Simulation summary

When the (001) surface of TlI in Fm-3m (10.7 Å film) is calculated with GGA-PBE, the theoretical bandgap is 2.4 eV. In the lab, bulk TlI (Cmcm) shows a band gap of 2.87 eV (single crystal, 2 K, polarised reflectance).
We ran r²SCAN on a (110) slab of ZrTiC2 in P4/mmm (9.1-Å-thick slab) and found that its theoretical bandgap is 0.0 eV.
We ran GGA-PBEsol on gamma′-Cu3Al and found that its theoretical bandgap is 0.0 eV.
When a (11-20) slab of AuCd in R-3m (7.5-Å-thick slab) is calculated with GGA-PBEsol, the theoretical bandgap is 0.0 eV.
We ran PBE+D3(BJ) on GaAlO3 in R3m and found that its theoretical bandgap is 1.9 eV. In the lab, GaAlO3 (alloy, R-3c) shows a band gap of 6.45 eV (film, XPS energy-loss onset).
We ran GW (G₀W₀@PBE) on ScAlB2N4 in Pm and found that its theoretical bandgap is 3.3 eV.
When Ag8SO3 in F-43m is calculated with HSEsol, the theoretical bandgap is 1.4 eV.
We ran LDA on the (010) surface of Al4PAs2Sb in Cm (10.2 Å film) and found that its theoretical bandgap is 0.6 eV.
We ran HSE06@PBE on MoSSe in P-3m1 and found that its theoretical bandgap is 1.0 eV. Measurements on MoSSe (P3m1) find an optical gap of 1.68 eV (film, 1 layer, photoluminescence).
When RbLiO in Pnma is calculated with HSEsol, the theoretical bandgap is 3.8 eV.
When the (001) surface of Ti2N in I41/amd (6.5 Å film) is calculated with RPBE, the theoretical bandgap is 0.0 eV.
We ran GGA-PBE on Al3GaN4 in P-43m and found that its theoretical bandgap is 3.3 eV. Measurements on Al0.75Ga0.25N (alloy, wurtzite, P63mc) find a band gap of 5.25 eV (film, 300 K, deep-UV photoluminescence).
We ran HSE06 on the (001) surface of rock-salt SnTe in Fm-3m (6.3 Å film) and found that its theoretical bandgap is 0.8 eV. Experiment gives bulk SnTe (Fm-3m) a band gap of 0.2 eV.
We ran LDA on a (110) slab of L21 NbNi2Al (8.4-Å-thick slab) and found that its theoretical bandgap is 0.0 eV. As measured, bulk NbNi2Al (Heusler, Fm-3m) has a band gap of 0 eV (a metal, no gap).
We ran GGA-PBEsol on a (100) slab of PbFCl-type BaFI (9.2-Å-thick slab) and found that its theoretical bandgap is 3.7 eV.
We ran GGA-PBEsol on a (110) slab of Ca3CdO4 in P4/mmm (11.9-Å-thick slab) and found that its theoretical bandgap is 1.9 eV.